DFT results

With Boltzmann equation in r²SCAN, we obtain for Cu2HgSiTe3S [Cm] a r2SCAN BTE coherent share of κ_lat at 300 K of 7.01 %, a r2SCAN Boltzmann-transport lattice thermal conductivity anisotropy (highest/lowest direction) at 300 K of 1.25, a worst-direction phonon thermal conductivity kph at 300 K (Boltzmann transport, r2SCAN) of 0.96 W/m-K, an average phonon linewidth-to-frequency ratio at 300 K from the Boltzmann transport equation with r2SCAN of 3.98 % and a direction-averaged lattice contribution to the thermal conductivity at 300 K from Boltzmann transport theory at the r2SCAN level of 1.12 W/m-K.
Calculations on MgCdZn2Te4 [I-42m] with Boltzmann equation in r²SCAN yield a r2SCAN BTE coherent share of κ_lat at 300 K of 1.06 %, a r2SCAN Boltzmann-transport lattice thermal conductivity anisotropy (highest/lowest direction) at 300 K of 1.07, a worst-direction phonon thermal conductivity kph at 300 K (Boltzmann transport, r2SCAN) of 6.18 W/m-K, an average phonon linewidth-to-frequency ratio at 300 K from the Boltzmann transport equation with r2SCAN of 1.09 % and a r²SCAN-calculated mean κph at 300 K of 6.5 W/m-K.
Calculations on GeSbS [P-1] with Boltzmann equation in r²SCAN+rVV10 yield a r2SCAN BTE coherent share of κ_lat at 300 K of 0.83 %, a r2SCAN Boltzmann-transport lattice thermal conductivity anisotropy (highest/lowest direction) at 300 K of 6.02, a worst-direction phonon thermal conductivity kph at 300 K (Boltzmann transport, r2SCAN) of 1.39 W/m-K, an average phonon linewidth-to-frequency ratio at 300 K from the Boltzmann transport equation with r2SCAN of 1.19 % and an isotropically averaged lattice contribution to the thermal conductivity at 300 K (vdW-corrected r2SCAN) of 4.35 W/m-K.
With Boltzmann equation in r²SCAN+rVV10, we obtain for MgBe2Te3 [Cc] a r2SCAN BTE coherent share of κ_lat at 300 K of 0.73 %, a r2SCAN Boltzmann-transport lattice thermal conductivity anisotropy (highest/lowest direction) at 300 K of 1.09, a worst-direction phonon thermal conductivity kph at 300 K (Boltzmann transport, r2SCAN) of 14.66 W/m-K, an average phonon linewidth-to-frequency ratio at 300 K from the Boltzmann transport equation with r2SCAN of 0.53 %, a direction-averaged lattice contribution to the thermal conductivity at 300 K from Boltzmann transport theory at the r2SCAN level of 15.43 W/m-K and a direction-averaged lattice thermal conductivity κL for 20 nm grains at 300 K from dispersion-corrected r2SCAN of 3.04 W/m-K.
Experimentally, Mg2Si (Fm-3m) has a thermal conductivity of 7.9 W/(m K) (298 K, lattice part). With Boltzmann equation in r²SCAN, we obtain for dimagnesium silicide [Fm-3m] a r2SCAN BTE coherent share of κ_lat at 300 K of 1.04 %, a r2SCAN Boltzmann-transport lattice thermal conductivity anisotropy (highest/lowest direction) at 300 K of 1.00, a smallest principal value of the lattice thermal conductivity tensor at 300 K calculated with the r²SCAN functional of 12.44 W/m-K, an average phonon linewidth-to-frequency ratio at 300 K from the Boltzmann transport equation with r2SCAN of 1.39 % and a direction-averaged lattice contribution to the thermal conductivity at 300 K from Boltzmann transport theory at the r2SCAN level of 12.44 W/m-K.
Experiment gives MgSnO3 (phase not stated) a thermal conductivity of 0.0808 W/(cm K), or 8.08 W/(m K) (321.7 K, bulk density 5.18 g/cm3, water absorption 0.26%). Calculations on ilmenite-type magnesium metastannate [R-3] with Boltzmann equation in r²SCAN yield a r2SCAN BTE coherent share of κ_lat at 300 K of 2.06 %, a r2SCAN Boltzmann-transport lattice thermal conductivity anisotropy (highest/lowest direction) at 300 K of 1.07, a worst-direction phonon thermal conductivity kph at 300 K (Boltzmann transport, r2SCAN) of 13.12 W/m-K, an average phonon linewidth-to-frequency ratio at 300 K from the Boltzmann transport equation with r2SCAN of 1.25 % and a r²SCAN-calculated mean κph at 300 K of 13.74 W/m-K.
With Boltzmann equation in r²SCAN, we obtain for RbYTe2 [P63/mmc] a r2SCAN BTE coherent share of κ_lat at 300 K of 3.45 %, a r2SCAN Boltzmann-transport lattice thermal conductivity anisotropy (highest/lowest direction) at 300 K of 1.89, a worst-direction phonon thermal conductivity kph at 300 K (Boltzmann transport, r2SCAN) of 1.48 W/m-K, an average phonon linewidth-to-frequency ratio at 300 K from the Boltzmann transport equation with r2SCAN of 1.51 % and a r²SCAN-calculated mean κph at 300 K of 2.36 W/m-K.
With Boltzmann equation in r²SCAN, we obtain for half-Heusler ThNiSn a r2SCAN BTE coherent share of κ_lat at 300 K of 1.76 %, a r2SCAN Boltzmann-transport lattice thermal conductivity anisotropy (highest/lowest direction) at 300 K of 1.00, a worst-direction phonon thermal conductivity kph at 300 K (Boltzmann transport, r2SCAN) of 6.58 W/m-K, an average phonon linewidth-to-frequency ratio at 300 K from the Boltzmann transport equation with r2SCAN of 1.20 % and a direction-averaged lattice contribution to the thermal conductivity at 300 K from Boltzmann transport theory at the r2SCAN level of 6.58 W/m-K.
With Boltzmann equation in r²SCAN, we obtain for Cu2HgSiSe3S [Cm] a r2SCAN BTE coherent share of κ_lat at 300 K of 7.79 %, a r2SCAN Boltzmann-transport lattice thermal conductivity anisotropy (highest/lowest direction) at 300 K of 1.34, a worst-direction phonon thermal conductivity kph at 300 K (Boltzmann transport, r2SCAN) of 1.07 W/m-K, an average phonon linewidth-to-frequency ratio at 300 K from the Boltzmann transport equation with r2SCAN of 4.19 % and a r²SCAN-calculated mean κph at 300 K of 1.29 W/m-K.
Measurements on ZnAs (Pbca) find a thermal conductivity of 2 W/(m K) (295 K, total conductivity measured at 2-400 K). With Boltzmann equation in r²SCAN+rVV10, we obtain for zinc monoarsenide [Pbca] a r2SCAN BTE coherent share of κ_lat at 300 K of 5.97 %, a r2SCAN Boltzmann-transport lattice thermal conductivity anisotropy (highest/lowest direction) at 300 K of 1.21, a worst-direction phonon thermal conductivity kph at 300 K (Boltzmann transport, r2SCAN) of 3.12 W/m-K, an average phonon linewidth-to-frequency ratio at 300 K from the Boltzmann transport equation with r2SCAN of 3.61 % and an isotropically averaged lattice contribution to the thermal conductivity at 300 K (vdW-corrected r2SCAN) of 3.51 W/m-K.
With Boltzmann equation in r²SCAN, we obtain for LaTaN3 [P21/c] a r2SCAN BTE coherent share of κ_lat at 300 K of 6.94 %, a r2SCAN Boltzmann-transport lattice thermal conductivity anisotropy (highest/lowest direction) at 300 K of 1.45, a worst-direction phonon thermal conductivity kph at 300 K (Boltzmann transport, r2SCAN) of 4.67 W/m-K, an average phonon linewidth-to-frequency ratio at 300 K from the Boltzmann transport equation with r2SCAN of 1.60 %, a direction-averaged lattice contribution to the thermal conductivity at 300 K from Boltzmann transport theory at the r2SCAN level of 5.38 W/m-K and a mean phonon thermal conductivity κph at 300 K and 20 nm grain size calculated with the r2SCAN functional of 2.82 W/m-K.
Calculations on BaSnS3 [Pnma] with Boltzmann equation in r²SCAN+rVV10 yield a r2SCAN BTE coherent share of κ_lat at 300 K of 7.00 %, a r2SCAN Boltzmann-transport lattice thermal conductivity anisotropy (highest/lowest direction) at 300 K of 1.81, a worst-direction phonon thermal conductivity kph at 300 K (Boltzmann transport, r2SCAN) of 2.12 W/m-K, an average phonon linewidth-to-frequency ratio at 300 K from the Boltzmann transport equation with r2SCAN of 2.20 % and a direction-averaged lattice contribution to the thermal conductivity at 300 K from Boltzmann transport theory at the r2SCAN level of 2.75 W/m-K.